Computed values

According to r2SCAN, Ir2InB in Cmcm (+1% [010] uniaxial strain, lateral dimensions fixed) has a calculated energy gap of 0.0 eV.

According to r²SCAN+D3(BJ), AgSb2F12 in P-1 (remark: doubtful: the average over energy may be far from the value at the Fermi level itself, and can even change the other way) has a DOS near E_F (about ±0.4 eV) of 0.209 states/eV per atom.

According to SCAN, K2HfPoO6 in Fm-3m (remark: doubtful) has a m_h* (harmonic average over directions) of 1.422 m_0.

According to PBEsol, ScTa4Fe5 in P4/mmm has a magnetic moment per atom of 0.3 μB/atom.

According to PBEsol, TiV2W in Immm ((100) biaxial strain, ε = -1%) has a volume per atom of 14 Å^3/atom.

At the HSE06+D3(BJ) level, NbW2MoS8 in Pmm2 shows a calculated energy gap of 0.0 eV.

According to r2SCAN, Zr2TiGe2 in P4/mbm has a formation energy of -0.8 eV per atom.

At the HSE06 level, wurtzite InSb in P63mc (remark: doubtful: the gap is so narrow that the bands may be crossed or inverted) shows a calculated energy gap of 0.1 eV. Experimentally, InSb (F-43m) has a band gap of 0.16 eV.

At the PBEsol+DMFT level, V2Cu3Ni3 in Pmmm (+3.6% uniaxial strain along [010]) shows a calculated energy gap of 0.0 eV.

According to PBEsol, Ac2HfN2S2 in I4/mmm (remark: without LO-TO splitting) has a highest-frequency Γ mode without LO–TO splitting of 532 cm-1.

According to HSE06, MnPtAu2 in P4/mmm (remark: not the ground state; doubtful: it includes the strain energy of another functional's geometry) has a formation energy of -0.4 eV per atom.

According to PBEsol+SOC, CeNi in Cmcm (uniaxial [010] strain of +1%) has a DOS near E_F (about ±0.2 eV) of 2.717 states/eV per atom and an average Fermi velocity of 1.189 10⁵ m/s.